| Crystal | Space group | System | Method | Remark | Result | experiment |
|---|---|---|---|---|---|---|
| trigonal ZnS | P3m1 | - | DFT-LDA | - | electron effective mass m* 0.17 m_e | ZnS (phase not stated): electron mass = 0.28 m_e (at Γ) |
| cubic CaCr3Mn4O12 | Im-3 | - | PBE+U | - | mean atomic volume 10.5 Å³ per atom | - |
| trigonal Al2NP | P-3m1 | - | PW91 | - | average DOS within approximately ±0.2 eV of the Fermi level 0.300 states/eV per atom; ⟨v_F⟩ 9.710 10⁵ m/s | - |
| orthorhombic Cr3Fe3Sn2 | Amm2 | - | SevenNet-l3i5 (machine-learned potential) | - | softest optical mode frequency at q = 0 (negative if unstable) 47.74 1/cm | - |
| rhombohedral CdGeP2 | R3m | biaxial ε_∥ = -3%, (0001) plane | GGA-PBEsol | - | mean atomic volume 21.9 Å³ per atom | unstrained CdGeP2 (I-42d): volume = 22.15 Å³/atom (diffraction) |
| rhombohedral PbFe2ZrO6 | R3 | - | PET-OMat-S (machine-learned potential) | - | softest optical mode frequency at q = 0 (negative if unstable) 85.06 1/cm | - |
| trigonal Mg2ZnO3 | P-3m1 | under uniaxial strain of +1.6% in the [0001] direction | GW (G₀W₀@PBE) | - | calculated minimum direct band gap 5.168 eV | - |
| monoclinic Pb6S5Se | C2/m | - | GGA-PBEsol | - | a-axis length 13.26 angstrom; unit cell dimension b 5.928 angstrom; unit cell dimension c 8.387 angstrom; D_calc 7.875 g/cm³; mean distance to the closest neighbouring atom 2.943 angstrom; angle β between the conventional lattice vectors a and c 108.4 deg | - |
| WSSe | - | 2D sheet, biaxially strained in plane by +2% | GGA-PBE | - | softest optical mode frequency at q = 0 (negative if unstable) 194.6 1/cm | - |
| monoclinic CdMn2ZnS4 | Pm | - | MACE-MPA-0 (machine-learned potential) | not the ground state | Hill shear modulus 14.95 GPa; E_Hill 40.79 GPa | - |
| tetragonal PbSiGe2 | P-4m2 | biaxial ε_∥ = -0.5%, (001) plane | rSCAN | - | average DOS within approximately ±0.2 eV of the Fermi level 0.057 states/eV per atom | - |
| cubic Re3CuZn4 | Im-3m | - | PET-OMat-S (machine-learned potential) | - | E_form 0.45 eV atom⁻¹ | - |